Simulation summary

According to PBEsol, SrBiSbO6 (P312, no. 149) has a density of 6.209 g/cm³, a mean distance to the nearest neighbour of 2.083 Å, a lattice constant a of 5.445 Å, a lattice constant c of 5.357 Å, a mean distance from Bi to its 6 nearest neighbours of 2.118 Å and a mean distance from Sb to its 6 nearest neighbours of 2.011 Å.

At the LDA level, thallous iodide (TlI) (I4/mmm, no. 139) (under +1% of biaxial strain in the (001) plane) shows a calculated widest gap near the Fermi level of 1.837 eV and a calculated gap between filled and empty levels of 1.837 eV. In experiments on unstrained TlI (Cmcm), the band gap is 2.79 eV.

According to PBEsol, the (11-20) face of Co-Ni compound CoNi (R-3m, no. 166) (7.3 Å film) has a magnetic moment of 1.23 μB/atom.

At the MACE-MPA-0 (machine-learned potential) level, InAlNSb (11-20) (P3m1, no. 156) (7.9 Å film) shows a surface energy of 0.24 J/m2.

At the rigid-ion Morse (force field) level, SnGe2O6 (C2, no. 5) shows a shear modulus (Hill average) of 13.52 GPa, a Young's modulus (Hill average) of 27.66 GPa, a Poisson's ratio (Hill average) of 0.022, a longitudinal speed of sound in a polycrystal of 2.749 km/s, a transverse speed of sound in a polycrystal of 1.922 km/s and an elastic Debye temperature of 236.5 K.

According to LDA, Zn-site In in ordered Cd0.5Zn0.5Se (R3m, no. 160) (1 in 7) has a calculated widest gap near the Fermi level of 0.408 eV and a calculated gap between filled and empty levels of 0.000 eV. In the lab, undoped Cd0.5Zn0.5Se (alloy, F-43m) shows a band gap of 2.1 eV (experimental value quoted from Adachi's 2009 compilation).

At the PBE level, a (111) slab of titanium dihydride (TiH2) (about 10 Å thick, with F for the outermost H) shows a density of states within about 0.2 eV of the Fermi level of 0.700 states/eV per atom.

According to PBE, a neutral Ta vacancy (6-fold site) in TaN (P-62m) (36-atom cell, Ta-rich) (remark: doubtful: it includes the strain energy of another functional's geometry) has a formation energy of 3.60 eV.

At the HSE06@PBE level, a 2D slab of ordered Sb2S1.5Se1.5 (P2/m, no. 10) (3 layers) shows a calculated band gap of 0.48 eV. When Sb2S1.5Se1.5 (alloy, Pnma) is measured, the band gap is 1.33 eV (nanostructure, optical absorption).

At the PBE+D3(BJ) level, Al substituting for Zn (site 2 of 2) in MgCdZn2S4 (R3m) (1 in 8) (remark: doubtful: it includes the strain energy of another functional's geometry) shows a substitution energy of 0.75 eV.

According to PBE, the (0 1 0) face of tantalum niobium selenide TaNbSe3 (P2_1/m, no. 11) (5.2 Å film) has an ionization potential of 4.68 eV.

At the r²SCAN level, a neutral Cd-on-Sn antisite (site 3 of 5) in CdSn5S6 (Pm) (24-atom cell) shows a calculated widest gap near the Fermi level of 0.875 eV and a calculated gap between filled and empty levels of 0.875 eV.